Calculations on Y2CdZrO6 (P21/c) with PBE (remark: doubtful) yield a harmonic average of the effective mass of holes over crystal directions of 1.290 m₀. With PBE, we obtain for ordered Zr0.5Ti0.5O2 (I-4m2, No. 119) (ε_biax = +4.5% in the (001) plane) a strain-induced change in total energy of 39.16 meV per atom and an average in-plane stress (tensile positive) of 10.63 GPa. With MS2, we obtain for SrAl2HfO6 (P4/mmm) a theoretical minimum direct band gap of 2.976 eV. Calculations on Cd2In3ScO8 (R-3m) with LAK yield a theoretical minimum direct band gap of 2.304 eV. Calculations on InGaN2 (P3m1) (+1% uniaxial strain along [11-20]) with MACE-MPA-0 (machine-learned potential) yield an average volume per atom of 13.9 Å3/atom. Calculations on Na3GaF6 (Fm-3m) with PET-OMat-S (machine-learned potential) yield an average volume per atom of 13.8 Å3/atom. With CHGNet 0.3.0 (machine-learned potential), we obtain for Cd2TeSe (P-4m2) (-3% biaxial strain in the (001) plane) (remark: without LO-TO splitting) a highest phonon wavenumber at q = 0 (without LO–TO splitting) of 139 cm⁻¹. Calculations on wurtzite BN ([11-20] axis strained uniaxially by -3%) with non-SCC DFTB (tight binding) yield a theoretical minimum direct band gap of 8.545 eV. Measurements on BN (hexagonal (layered), P63/mmc) find a smallest direct gap of 6.42 eV (film, 300 K, photocurrent excitation spectroscopy). Calculations on O6Pb2SnTi (Pmm2, No. 25) with PBE+U yield an average electron effective mass of 0.54 m₀. With r²SCAN, we obtain for B1 MgO (ε_biax = -1.5% in the (111) plane) a strain-induced change in total energy of 5.640 meV per atom and an average in-plane stress (tensile positive) of -6.665 GPa. With PET-MAD-S 1.6 (machine-learned potential), we obtain for GaAlP2 (P3m1) (+1.6% uniaxial strain along [0001]) an average volume per atom of 20.6 Å3/atom. With PET-OMAD-S (machine-learned potential), we obtain for Al2C3Hf5 (R-3m, No. 166) (at p = 12 GPa) an average volume per atom of 14.4 Å3/atom.